We ran r²SCAN on Hf$_7$SiO$_{16}$ in P1 and found that its volume per atom is 11.2 A^3/atom.

We ran r²SCAN on zinc fluorogermanate (ZnGeF$_6$) in P-31c and found that its volume per atom is 11.5 A^3/atom.

When HgCd$_3$Br$_8$ in R-3m is calculated with r2SCAN+rVV10, the volume per atom is 29.0 A^3/atom.

When WMoAl$_2$ in P4mm is calculated with r²SCAN, the volume per atom is 15.3 A^3/atom.

When Fr$_2$NaScI$_6$ in Fm-3m is calculated with r2SCAN+rVV10, the volume per atom is 42.3 A^3/atom.

We ran r²SCAN on PdTi$_2$S$_4$ in Fd-3m and found that its volume per atom is 18.4 A^3/atom.

We ran r²SCAN on ScZrNi$_2$Sn$_2$ in R3m and found that its volume per atom is 19.2 A^3/atom.

In the lab, C8H4MnO4 (P2/c) shows a volume of 10.66 Å³/atom (296 K, diffraction). When C$_8$H$_4$MnO$_4$ in P2/c is calculated with r2SCAN+rVV10, the volume per atom is 10.2 A^3/atom.

We ran r2SCAN+rVV10 on C$_{18}$H$_{16}$FNO in P2$_1$ and found that its volume per atom is 9.0 A^3/atom.

We ran r²SCAN on SrPt2GaAl in I-4m2 and found that its volume per atom is 19.9 A^3/atom.

When BaZn$_2$AlSi in Imm2 is calculated with r²SCAN, the volume per atom is 21.3 A^3/atom.

We ran r2SCAN+rVV10 on TlPdNpTe$_3$ in P2$_1$/m and found that its volume per atom is 32.1 A^3/atom.

When Eu$_3$Si$_2$As$_4$ in P2$_1$/c is calculated with r2SCAN+rVV10, the volume per atom is 24.6 A^3/atom.

When Fe$_6$O$_7$F$_5$ in C2 is calculated with r2SCAN+U, the volume per atom is 10.9 A^3/atom.

When NiAu$_7$ in Fm-3m is calculated with r²SCAN, the volume per atom is 16.7 A^3/atom.

We ran r²SCAN on Sc$_6$AgAl$_2$ in P4$_2$/mnm and found that its volume per atom is 21.6 A^3/atom.

We ran r²SCAN on La4FeAu in C2/c and found that its volume per atom is 29.9 A^3/atom.

We ran r²SCAN on K$_4$OsO$_6$ in R-3c and found that its volume per atom is 16.9 A^3/atom.

When AcNpN$_2$F in P4/nmm is calculated with r²SCAN, the volume per atom is 16.2 A^3/atom.

When K$_3$Ce$_3$InS$_8$ in R-3m is calculated with r2SCAN+rVV10, the volume per atom is 28.3 A^3/atom.

When Ba$_6$P$_3$N in R-3 is calculated with r2SCAN+rVV10, the volume per atom is 36.3 A^3/atom.

We ran r²SCAN on Fe3Rh4Al in Pmmm and found that its volume per atom is 13.3 A^3/atom.

We ran r²SCAN on BaAuIn in P-62m and found that its volume per atom is 29.4 A^3/atom.

When La$_5$Ir$_3$ in P4/ncc is calculated with r²SCAN, the volume per atom is 27.1 A^3/atom.

When SrGa2H2 (P-3m1) is measured, the volume is 15.71 Å³/atom (diffraction). When SrGa2H2 in P-3m1 is calculated with r²SCAN, the volume per atom is 15.7 A^3/atom.

When RbBiHg$_2$Br$_8$ in P-1 is calculated with r2SCAN+rVV10, the volume per atom is 34.6 A^3/atom.

We ran r²SCAN on CoRhIr in P3m1 and found that its volume per atom is 13.1 A^3/atom.

We ran r2SCAN+rVV10 on MgGa2Cl8 in C2/c and found that its volume per atom is 25.3 A^3/atom.

We ran r2SCAN+rVV10 on GdHI in R-3m and found that its volume per atom is 23.8 A^3/atom.

We ran r2SCAN+U on Cs$_2$CuPuI$_6$ in C2/m and found that its volume per atom is 44.8 A^3/atom.

We ran r²SCAN on Ti$_2$MnIr$_2$AuAl$_2$ in P-4m2 and found that its volume per atom is 14.3 A^3/atom.

We ran r²SCAN on IrIn$_2$ in Fddd and found that its volume per atom is 20.0 A^3/atom.